compound; space group; system; method; remark; result; expt.
1T-PtS2; -; -; rev-vdW-DF2; -; frequency of the lowest Γ-point optical mode (negative values denote imaginary frequencies) 289.2 1/cm; -
griceite (LiF); -; [001] axis strained uniaxially by -0.8%; PBEsol; -; "frequency of the lowest Γ-point optical mode (negative values denote imaginary frequencies) 297.8 1/cm; one-third of the trace of the high-frequency dielectric tensor 2.084; long-wavelength refractive index n∞ averaged over polarisation directions 1.444; optical birefringence (extraordinary minus ordinary) -0.002"; unstrained LiF (Fm-3m): electronic permittivity = 1.96, refractive index = 1.3943 (single crystal, at 589 nm)
RbZn2BO3H2; R32, No. 155; -; SevenNet-0 (machine-learned potential); doubtful: it relaxed to a cell whose proportions differ from the given one's by over 8%; frequency of the lowest Γ-point optical mode (negative values denote imaginary frequencies) 35.81 1/cm; -
cubic SrTiO3; Pm-3m; +1.6% uniaxial strain along [111]; PET-OMAD-S (machine-learned potential); -; frequency of the lowest Γ-point optical mode (negative values denote imaginary frequencies) -108.2 1/cm; -
TaS2; -; freestanding sheet; PBE; -; frequency of the lowest Γ-point optical mode (negative values denote imaginary frequencies) 213.9 1/cm; -
Al2O3; P-4m2, No. 115; -; rigid-ion Morse (force field); -; frequency of the lowest Γ-point optical mode (negative values denote imaginary frequencies) -279.4 1/cm; -
K3NaCuCl6; R-3m, No. 166; -; PET-OMat-S (machine-learned potential); -; frequency of the lowest Γ-point optical mode (negative values denote imaginary frequencies) 54.62 1/cm; -
hcp Sc; -; -; WC; -; frequency of the lowest Γ-point optical mode (negative values denote imaginary frequencies) 133.6 1/cm; -
Sr2AgAuSb2; P-6m2; -; PET-OMat-S (machine-learned potential); -; frequency of the lowest Γ-point optical mode (negative values denote imaginary frequencies) 28.20 1/cm; -
ZrFe6Si6; P6/mmm, No. 191; -; PET-OMat-S (machine-learned potential); not the ground state; frequency of the lowest Γ-point optical mode (negative values denote imaginary frequencies) 134.4 1/cm; -
TiSe2O6; P2_1/c, No. 14; (100) biaxial strain, ε = -3%; PBE; -; frequency of the lowest Γ-point optical mode (negative values denote imaginary frequencies) 30.28 1/cm; -
RuCoAl2; Fm-3m; -2.4% uniaxial strain along [111]; r²SCAN; -; frequency of the lowest Γ-point optical mode (negative values denote imaginary frequencies) 236.3 1/cm; -